First-principles data

rock-salt indium phosphide in #225, (001) in-plane biaxial strain of -0.5% by PBEsol → V/N 20 Å^3/atom [measured: unstrained InP (F-43m): volume 25.03 Å³/atom (diffraction)]
In4NPAs2 in P3m1, at 1 GPa by PET-MAD-S 1.6 (machine-learned potential) → V/N 24 Å^3/atom